LDA run on ZrPtSi2 [Pmn21], +3% biaxial strain in the (001) plane finished: average volume per atom = 16 Å³ per atom
PBE run on Lu4 Mg1 Pd2 Zn1 [R-3m], +1.2% equibiaxial strain in (0001) finished: a-axis length = 5.016 Å, c-axis length = 24.11 Å, density = 9.503 g/cm3, average nearest-neighbour interatomic distance = 2.981 Å, minimum first-shell coordination distance d_min of Mg = 3.099 Å, first-shell Mg bond distance (max.) = 3.447 Å
GLLB-SC run on O6 Pb2 Sn1 Ti1 [R3m], uniaxial strain ε = +1.6% along [0001] finished: hole effective mass (harmonic mean over directions) = 1.042 m0
PBE run on HZO (HfZrO4) [Pmmn], +1% [100] uniaxial strain, lateral dimensions fixed finished: strain energy = 1.041 meV atom⁻¹, applied uniaxial stress (σ > 0 for tension) = 3.388 GPa
HSE06@PBE run on Si5 Sn1 [P3m1] finished: calculated smallest valence-to-conduction band gap at the same k-point = 0.917 eV
PBE+D3(BJ) run on AlSb [F-43m] finished: average volume per atom = 29 Å³ per atom; vs lab value: volume 28.86 Å³/atom (diffraction)
MACE-MPA-0 (machine-learned potential) run on O4 Ru1 Ti1 [P-421m], +1% equibiaxial strain in (100) finished: strain energy = 1.151 meV atom⁻¹, mean in-plane stress σ∥ (positive = tensile) = 1.705 GPa
PBE run on Co4 Ni1 Si4 V3 [Pm], -1.6% equibiaxial strain in (001) finished: D(E) averaged from about 0.4 eV below to about 0.4 eV above EF = 0.929 states/eV per atom, spin polarization around the Fermi energy = 4.19 %, largest local spin magnetic moment μ_spin = 0.691 μ_B, strain energy = 5.940 meV atom⁻¹, mean in-plane stress σ∥ (positive = tensile) = -5.116 GPa